At the DFT (PBE) level, Cu2Te (F-43m) shows an atomic volume of 19 Å3/atom.
According to r2SCAN+rVV10, WZrSSe3 (P3m1) (on the lattice of WMoSSe3) has a DOS near E<sub>F</sub> (about ±0.2 eV) of 0.313 states/eV per atom.
According to DFT (PBE), C<sub>5</sub>Si (P3m1) has an atomic volume of 7 Å3/atom.
Experiment gives MoS1.5Se0.5 (alloy, P63/mmc) an optical gap of 1.79 eV (1 layer, photoluminescence). At the GW (G0W0 from PBE) level, ordered MoS<sub>1.5</sub>Se<sub>0.5</sub> (P3m1) (+1% uniaxial deformation along [1-100], cell otherwise fixed) (remark: doubtful) shows a theoretical VBM–CBM gap of 1.1 eV.
According to PBE0@PBE, monoclinic ZnWO<sub>4</sub> ((100) in-plane biaxial strain of +1%) has a theoretical E<sub>g</sub>^dir of 5.337 eV.
According to rev-vdW-DF2, ZrBr4 (P2/c) (remark: doubtful) has a direction-averaged hole mass m<sub>h</sub> (harmonic mean) of 1.133 m₀.
At the rev-vdW-DF2 level, Al2PAs (Cm) (+1% uniaxial strain along [100]) shows a theoretical E<sub>g</sub>^dir of 1.663 eV.
At the PET-MAD-S 1.6+D3(BJ) (machine-learned potential) level, ordered InP<sub>0.5</sub>Sb<sub>0.5</sub> (R3m) ([1-100], [11-20] shear strain component = +3%) shows a strain energy of 2.196 meV atom⁻¹ and a shear component of the stress tensor of 0.784 GPa.
At the DFT (PBE) level, GeSn<sub>2</sub>N<sub>4</sub> (P2<sub>1</sub>/m) shows a minimum first-shell coordination distance d<sub>min</sub> of N of 1.847 Å and a longest center-to-vertex distance in the N coordination polyhedron of 2.077 Å.
At the PBEsol0 level, the titanium tin sulfide TiSnS<sub>4</sub> (P-3m1) ((0001) in-plane biaxial strain of +2.4%) (remark: doubtful: the step to a band edge, which was taken from another method's bands, may not hold here) shows a theoretical VBM–CBM gap of 1.6 eV.
At the DFT (PBEsol) level, MgCuO2 (R-3m) shows a lowest optical phonon frequency at Γ (imaginary shown as negative) of 142.1 1/cm.
According to DFT (PBE), wurtzite ZnS (P6<sub>3</sub>mc) ((0001) in-plane biaxial strain of +1.2%) has a strain energy of 2.271 meV atom⁻¹ and an average of the two in-plane principal stresses (tension taken as positive) of 1.655 GPa.
At the HSE06 hybrid DFT level, the copper zinc oxide CuZnO<sub>2</sub> (P-4m2) shows a maximum local spin moment of 0.639 Bohr magnetons.
According to DFT (PBE), the Ti-Mo-Al compound TiMoAl<sub>2</sub> (P4/mmm) (remark: without LO-TO splitting) has a highest Γ-point phonon frequency of 311 1/cm.
At the HSE06 hybrid DFT level, HfGeSi<sub>2</sub>N<sub>4</sub>O<sub>2</sub> (P1) shows a theoretical VBM–CBM gap of 5.0 eV.
At the DFT (PBE) level, the magnesium lithium phosphide MgLiP (Pnma) shows a lowest optical phonon frequency at Γ (imaginary shown as negative) of 114.6 1/cm.
Experiment gives FeGa3 (P42/mnm) a volume of 16.12 Å³/atom (diffraction). According to DFT (PBEsol), the Fe-Ga compound FeGa<sub>3</sub> (P4<sub>2</sub>/mnm) has an atomic volume of 16 Å3/atom.
According to DFT (PBEsol), the platinum silicide Pt<sub>2</sub>Si<sub>3</sub> (P6<sub>3</sub>/mmc) ((0001) biaxial strain, ε<sub>∥</sub> = +2.4%, ε<sub>⊥</sub> = 0) has a theoretical VBM–CBM gap of 0.0 eV.
At the DFT (PBE) level, the barium calcium copper oxide BaCaCu<sub>2</sub>O<sub>4</sub> (Amm2) shows a density of 5.001 g/cm^3, a mean nearest-neighbor separation of 2.058 Å, an a of 4.021 Å, a b-axis length of 3.738 Å, a c-axis lattice parameter of 16.28 Å and a mean bond length between the Ca site and its 7 nearest neighbours of 2.648 Å.
As measured, SrC2 (I4/mmm) has a volume of 19.09 Å³/atom (diffraction). At the MACE-MPA-0 (machine-learned potential) level, tetragonal SrC<sub>2</sub> shows an atomic volume of 19 Å3/atom.
At the DFT (PBEsol) level, 2H delafossite CuAlO<sub>2</sub> shows an elastic modulus C<sub>33</sub> of 580.1 GPa, an elastic modulus C<sub>44</sub> of 38.06 GPa, a Poisson's ratio (Voigt–Reuss–Hill average) of 0.304, a speed of sound (longitudinal, polycrystalline) of 7.544 km s⁻¹, an isotropic aggregate V<sub>S</sub> of 4.006 km s⁻¹ and a Debye characteristic temperature from elastic data of 620.2 K.
According to r2SCAN meta-GGA, the calcium copper nickel phosphide CaCuNiP<sub>2</sub> (I-4m2) (remark: doubtful: it includes the strain energy of another functional's geometry) has a formation energy per atom of -0.8 eV per atom.
At the DFT (PBEsol) level, the Co-Pt-Ni compound CoPt<sub>2</sub>Ni (Cmmm) ((010) in-plane biaxial strain of +1%) shows a longest center-to-vertex distance in the Pt coordination polyhedron of 2.700 Å and an out-of-plane strain ε<sub>⊥</sub> for the (010) orientation of -1.169 %.
At the DFT-LDA level, ZnSiN<sub>2</sub> (P3m1) (remark: without LO-TO splitting) shows a highest Γ-point phonon frequency of 1026 1/cm.